DFT results

Compound & Symmetry & System & observed & Theory & Remark & Result \\
\hline
MgLuPdAg & F$\bar{4}$3m, #216 & - & - & SevenNet-0 (machine-learned potential) & without LO-TO splitting & ω$_{max}$(Γ) 200 cm-1 \\
MgInAlSe$_{4}$ & I$\bar{4}$, #82 & +1.5% (110) biaxial strain & - & r2SCAN & - & E$_{strained}$ − E$_{unstrained}$ 2.525 meV per atom; mean in-plane stress σ$_{∥}$ (positive = tensile) 0.979 GPa \\
chromium phosphide (CrP) & I4$_{1}$md, #109 & constrained to the VP lattice & - & HSE06 & - & magnetic moment per atom 0.70 μ_B/atom \\
CsRbAu2Se2 & Amm2 & - & - & HSE06 & - & atomic volume 36.7 Å3/atom \\
Bi4TeSO12 & C222 & - & - & MACE-MPA-0+D3(BJ) (machine-learned potential) & doubtful: the cell and its end members may not have kept one structure & ΔE$_{mix}$ vs. Ccce Bi$_{2}$TeO$_{6}$ and Ccce Bi$_{2}$SO$_{6}$ 21.70 meV per atom \\
Sr$_{2}$Mg$_{3}$O$_{5}$ & Immm, #71 & +1.6% [001] uniaxial strain & - & r2SCAN & - & longest Sr bond length in the first coordination shell 2.749 Å; average transverse strain -0.402 % \\
Cs$_{2}$HgS$_{2}$ & I4/mmm, #139 & - & - & PBEsol & - & incompressibility 14 GPa \\
BaCo2GeP & I4mm & - & - & MACE-MPA-0 (machine-learned potential) & - & atomic volume 19.4 Å3/atom \\
zirconium (Zr) & Fm$\bar{3}$m, #225 & - & Zr (Im-3m): volume 23.72 Å³/atom (diffraction) & LDA & - & atomic volume 21.6 Å3/atom \\
Mo2CuB2 & Immm, #71 & - & - & r2SCAN & - & formation enthalpy -0.29 eV per atom \\
strontium superoxide (SrO$_{4}$) & C2/c, #15 & - & - & PBEsol & - & electronic DOS in a window of about ±0.4 eV centered on the Fermi energy 0.934 states/eV per atom; VRH shear modulus G 22.39 GPa; Hill-averaged Young's modulus 60.30 GPa; max. Γ phonon freq. (computed cell) 1209 cm-1; VRH Poisson's ratio 0.346; longitudinal sound velocity v$_{l}$ (polycrystalline) 4.789 km s⁻¹ \\
Nb$_{2}$TiSiC$_{4}$ & P3m1, #156 & - & - & vdW-DF3-opt1 & - & formation enthalpy -0.03 eV per atom \\